Simulation summary

Measurements on unstrained CuInSe2 (I-42d) find a volume of 24.24 Å³/atom (diffraction).
Task: estimate the PBEsol result for CuInSe2 (R3m) (-2% uniaxial strain along [11-20]).
Answer: mean atomic volume 23.8 Å³/atom

Experimentally, Ni (bcc, Im-3m) has a saturation moment per atom of 0.52 μB (film under 3.5 nm thick on GaAs(001)).
Q: What does RPBE give for body-centered cubic nickel?
A: The magnetic moment per atom is 0.58 μ_B/atom.

Task: estimate the r²SCAN result for GeSi3O8 (Fmm2).
Answer: mean atomic volume 18.3 Å³/atom

Q: What does PBEsol give for TiV2 (Fd-3m) (+1.5% uniaxial strain along [111], other dimensions held)?
A: The N(E) within ~0.2 eV of E_F is 2.639 states/eV per atom, the ΔE vs. the undeformed cell is 1.612 meV/atom and the uniaxial stress (tension positive) is 2.193 GPa.

Task: estimate the PBE result for rock-salt rubidium fluoride (Fm-3m) (-3% biaxial strain in the (110) plane).
Answer: ΔE vs. the undeformed cell 6.341 meV/atom and half-trace of the in-plane stress tensor (compression negative) -1.478 GPa

Task: estimate the PBE+D3(BJ) result for trigonal Cr2WMoS8 (chromium tungsten molybdenum sulfide) (P3m1) (remark: doubtful).
Answer: mass density 5.377 g/cm^3, average nearest-neighbour interatomic distance 2.345 angstrom, unit cell dimension a 3.090 angstrom, cell parameter along the c axis 23.91 angstrom and ⟨d_NN⟩ (Cr site, 6-fold coordination) 2.299 angstrom

Q: What does rev-vdW-DF2 give for half-Heusler ScPdSb (F-43m) (remark: doubtful: the gap is so narrow that the bands may be inverted)?
A: The orientationally averaged effective hole mass (harmonic average) is 0.303 m_0.

Q: What does PBEsol give for monoclinic Sr2AlTaO6 (strontium aluminum tantalate) (C2/m) (+1.5% uniaxial strain along [010])?
A: The unit cell dimension a is 9.502 angstrom, the b-axis lattice constant is 5.587 angstrom, the cell parameter along the c axis is 5.491 angstrom, the mass density is 6.688 g/cm^3, the average nearest-neighbour interatomic distance is 2.083 angstrom and the shortest Ta–neighbor distance in the first coordination shell is 1.977 angstrom.